Compound & Space group & Case & Theory & Remark & Result & experiment \\
\hline
SnZrS$_{4}$ & P$\bar{3}$m1 & - & r²SCAN+D3(BJ) & - & calculated minimum direct band gap 1.918 eV & - \\
Mg$_{2}$ZnO$_{3}$ & C2/m & -3% (001) biaxial strain & PBEsol & - & maximum first-shell Mg–neighbour separation r$_{max}$ 2.138 Å; strain along the (001) plane normal 2.292 % & - \\
CuGeO$_{2}$ & P4/nmm & - & rev-vdW-DF2 & - & enthalpy of formation -0.88 eV per atom & - \\
In4AlP5 & Imm2 & at 4 GPa & HSE06@PBE & - & calculated bandgap energy 1.89 eV & Al0.2In0.8P (P63mc): band gap 1.8 eV (nanostructure, 300 K, broad cathodoluminescence peak assigned to the shell) \\
SiMoN$_{2}$F$_{4}$ & Amm2 & - & PBE & - & calculated minimum direct band gap 2.335 eV & - \\
KBiTe$_{2}$ & R$\bar{3}$m & - & GW (G0W0 from PBE) & - & calculated minimum direct band gap 1.797 eV & - \\
ZnGa$_{2}$Se$_{2}$Te$_{2}$ & C2 & - & PBE & doubtful: it includes the strain energy of another functional's geometry & enthalpy of formation -0.49 eV per atom & - \\
NbSi2C3 & I-4m2 & -3% uniaxial strain along [001] & r2SCAN & - & a-axis length 3.199 Å; lattice parameter c 13.54 Å; density ρ 4.434 g/cm^3; avg. NN distance r$_{NN}$ 1.928 Å; shortest center-to-vertex distance in the C coordination polyhedron 1.895 Å; maximum first-shell C–neighbour separation r$_{max}$ 2.070 Å & - \\
Zn$_{2}$Bi & I4$_{1}$/amd & - & PBEsol & - & calculated bandgap energy 0.00 eV & - \\
Ru3Ni & P-6m2 & - & r2SCAN & - & elastic stiffness coefficient c$_{13}$ 174.6 GPa; elastic stiffness coefficient c$_{33}$ 544.4 GPa; elastic stiffness coefficient c$_{44}$ 123.9 GPa; Poisson's ratio ν$_{H}$ in the Hill approximation 0.283; polycrystalline longitudinal sound velocity 6.567 km s⁻¹; polycrystalline shear wave velocity 3.614 km s⁻¹ & - \\
Y$_{8}$O$_{8}$STe$_{3}$ & P4/mmm & P = 4 GPa & rSCAN & - & calculated bandgap energy 1.46 eV & - \\
TaZrN$_{2}$ & P3m1 & - & PBE & - & calculated bandgap energy 0.00 eV & - \\